RuCuAl$_2$ in P4/mmm, No. 123, -2% biaxial strain in the (100) plane by PBEsol -> V/N 13 Å³/atom
TaMnCoAl in F-43m by SevenNet-0 (machine-learned potential) -> formation enthalpy -0.4 eV/atom
ordered Cd$_{0.6}$Hg$_{0.2}$Mg$_{0.1}$Zn$_{0.1}$Te in Pm, No. 6, +2% biaxial strain in the (001) plane, other dimensions held by PBE+D4 -> computed energy band gap 0.2 eV
BN in F-43m, +2.4% uniaxial strain along [110] by r2SCAN (remark: without LO-TO splitting) -> maximum zone-center phonon frequency (no LO-TO splitting) 1051 cm-1 [measured: unstrained BN (F-43m): highest zone-centre phonon 1054 cm⁻¹]
CsAuAgCl3 in Ama2, +3.6% biaxial strain in the (001) plane, other dimensions held by PBE -> CBM effective mass 0.99 m_0
Pb$_6$SnSe$_7$ in I4/mmm, No. 139, +1% uniaxial strain along [001] by PBE -> mean ε$_{trans}$ -0.093 %
YLuScAlO6 in R3, on the lattice of LuInScAlO6 by PBEsol -> CBM effective mass 2.02 m_0
Cr2O3 in R-3c, -2.25% uniaxial strain along [0001] by PBEsol -> magnetic moment per atom 0.0 μB per atom
HfMo5N6 in P-6m2 by PET-MAD-S 1.6 (machine-learned potential) -> lowest optical phonon frequency at Γ (imaginary shown as negative) 65.72 cm-1
CdZnSnO$_4$ in Imma, No. 74 by PBEsol -> longest O–X distance (X = first-shell neighbor) 2.323 Å
14H-silicon carbide, +1% biaxial strain in the (10-10) plane by r2SCAN -> V/N 11 Å³/atom [measured: unstrained SiC (P3m1): volume 10.35 Å³/atom (diffraction)]
TiV$_3$O$_8$ in C2/m, No. 12, +0.75% shear strain between [100] and [010] by PBEsol -> mean NN distance 1.902 Å, shortest bond length from O to its first coordination sphere 1.890 Å, longest O–X distance (X = first-shell neighbor) 1.965 Å
Ba2ZrTiO6 in Fm-3m, +1.5% biaxial strain in the (001) plane by PBEsol -> energy difference ΔE with respect to the unstrained lattice 6.577 meV/atom, average of the two in-plane principal stresses (tension taken as positive) 4.976 GPa
ordered TiTa$_{0.5}$Nb$_{0.5}$Si$_4$ in Cm, No. 8, -1% uniaxial strain along [001] by PET-MAD-S 1.6 (machine-learned potential) -> V/N 14 Å³/atom
CaZn$_3$O$_4$ in Amm2, No. 38 by PBEsol -> V/N 14 Å³/atom
chalcopyrite CdGeP2 in I-42d by r2SCAN -> unit cell dimension a 5.761 Å, lattice parameter c 10.83 Å, density 4.564 g/cm^3, mean NN distance 2.393 Å, shortest bond length from Cd to its first coordination sphere 2.566 Å, longest Cd–X distance (X = first-shell neighbor) 2.566 Å [measured: a = 5.741, c = 10.775 Å (chalcopyrite, 298 K), density 4.48 g/cm³ (chalcopyrite)]
Gd$_2$Pt$_2$Cd in P4/mbm, No. 127 by PBE+U -> formation enthalpy -1.0 eV/atom
ordered Sn$_{0.2}$Si$_{0.8}$ in R3m, No. 160, +0.75% biaxial strain in the (0001) plane by MACE-MPA-0 (machine-learned potential) -> energy difference ΔE with respect to the unstrained lattice 1.169 meV/atom, average of the two in-plane principal stresses (tension taken as positive) 1.067 GPa
GaTe in R3m by PET-MAD-S 1.6+D3(BJ) (machine-learned potential) (remark: without LO-TO splitting) -> maximum zone-center phonon frequency (no LO-TO splitting) 292 cm-1 [measured: GaTe (monoclinic layered, C2/m): highest zone-centre phonon 280 cm⁻¹ (300 K, Raman spectroscopy)]
hcp silver, -0.5% uniaxial strain along [0001] by EAM (force field) -> lowest optical phonon frequency at Γ (imaginary shown as negative) 65.79 cm-1
NaLi7O4 in Cm by PBE -> mean clamped-ion dielectric constant 2.889
βII-lithium orthovanadate, -0.8% uniaxial strain along [010] by r2SCAN -> computed minimum vertical band gap 4.402 eV [measured: unstrained Li3VO4 (Pmn21): optical gap 3.87 eV (single crystal, UV-visible transmission edge)]
ordered Cd$_{0.5}$Zn$_{0.5}$S in P3m1, No. 156 by HSE06@PBE -> computed energy band gap 2.4 eV
Cs$_2$Ni$_3$HfF$_{12}$ in R$\bar{3}$m, No. 166 by PBE+U -> unit cell dimension a 7.439 Å, lattice parameter c 19.12 Å